We ran DFT-r2SCAN on GaIn<sub>3</sub>As<sub>2</sub>P<sub>2</sub> (Pmm2) and found that its computed electronic band gap is 0.7 eV.
We ran DD-r²SCANH on HfSeH<sub>2</sub> (R-3m) and found that its computed electronic band gap is 1.5 eV.
We ran DD-RSH-CAM+SOC on MoLaN<sub>3</sub> (Pmc2<sub>1</sub>) and found that its computed electronic band gap is 1.5 eV.
When BeZnAt4 (C2) is calculated with r²SCAN+D3(BJ), the computed electronic band gap is 2.9 eV.
We ran BEEF-vdW on ZrSe2Br2 (C2/m) and found that its computed electronic band gap is 1.3 eV.
We ran DFT-HSE06 on zinc selenide and found that its computed electronic band gap is 2.4 eV. Experiment gives ZnSe (F-43m) a band gap of 2.7 eV (p-type).
We ran DFT-PBEsol on RuPdNi2 (P4/mmm) and found that its computed electronic band gap is 0.0 eV.
When InBiS<sub>3</sub> (Cmc2<sub>1</sub>) is calculated with DD-r²SCANH, the computed electronic band gap is 2.6 eV. In the lab, InBiS3 (Pnma) shows a band gap of 1.3 eV (film, 500 nm, optical absorption).
When AlHg<sub>2</sub>AgTe<sub>4</sub> (I-42m) (at p = 1.5 GPa) is calculated with evGW0@r²SCAN, the computed electronic band gap is 1.0 eV.
When KCsBrI (R3m) (+2% strain along the [0001] axis, no transverse cell relaxation) is calculated with DD-r²SCANH, the computed electronic band gap is 6.5 eV.
When GaIn<sub>3</sub>ScN<sub>5</sub> (R3m) (under biaxial strain of -1.5% in the (0001) plane) is calculated with DFT (LDA), the computed electronic band gap is 0.5 eV.
We ran evGW0@r²SCAN on SnMgO<sub>2</sub> (I4mm) and found that its computed electronic band gap is 3.5 eV.
When Mn<sub>2</sub>Sr<sub>2</sub>OTe<sub>2</sub>F<sub>2</sub> (I4/mmm) (-1% strain applied along the [110] axis) is calculated with r²SCAN+rVV10, the computed electronic band gap is 1.1 eV.
When ScLu<sub>2</sub>Li<sub>3</sub>Se<sub>6</sub> (P-31m) is calculated with DFT-HSE06, the computed electronic band gap is 2.2 eV.
We ran SCAN+rVV10 on NiFe<sub>5</sub> (P4/mmm) (+1.5% strain applied along the [001] axis) (remark: not the ground state) and found that its computed electronic band gap is 0.0 eV.
We ran DFT-HSE06 on V<sub>3</sub>TiC<sub>2</sub>N<sub>2</sub> (I4/mmm) (cell parameters taken from TiNb<sub>3</sub>C<sub>2</sub>N<sub>2</sub>) and found that its computed electronic band gap is 0.0 eV.
We ran DD-RSH-CAM on t-zirconia (at p = 10 GPa) and found that its computed electronic band gap is 6.7 eV. Measurements on ZrO2 (tetragonal, P42/nmc) at ambient pressure find a band gap of 5.8 eV.
We ran DFT-HSE06 on scheelite lutetium orthovanadate and found that its computed electronic band gap is 4.1 eV. As measured, LuVO4 (I41/amd) has a band gap of 3.8 eV (single crystal).
When AlB<sub>3</sub>N<sub>4</sub> (P-4m2) is calculated with DD-RSH-CAM, the computed electronic band gap is 5.6 eV.
We ran r²SCAN0 on delafossite CuScO<sub>2</sub> (R-3m) (under biaxial strain of +1% in the (11-20) plane) and found that its computed electronic band gap is 4.6 eV. In the lab, unstrained CuScO2 (3-layer polytype, R-3m) shows an optical gap of 3.88 eV (powder, UV-vis absorption spectra).
When ZnLa<sub>2</sub>BaSe<sub>5</sub> (I4/mcm) (cell parameters taken from BaLa<sub>2</sub>ZnS<sub>5</sub>) is calculated with B3LYP, the computed electronic band gap is 2.0 eV.
We ran DD-r²SCANH on sulfuric acid (C2/c) (at p = 1.5 GPa) and found that its computed electronic band gap is 11.4 eV.
We ran HSE12s on InSc<sub>3</sub> (P6<sub>3</sub>/mmc) (cell parameters taken from Ti<sub>3</sub>In) and found that its computed electronic band gap is 0.0 eV.
When BiAgBa (P-6m2) (cell parameters taken from BaAgSb) is calculated with MS-PBEl, the computed electronic band gap is 0.0 eV.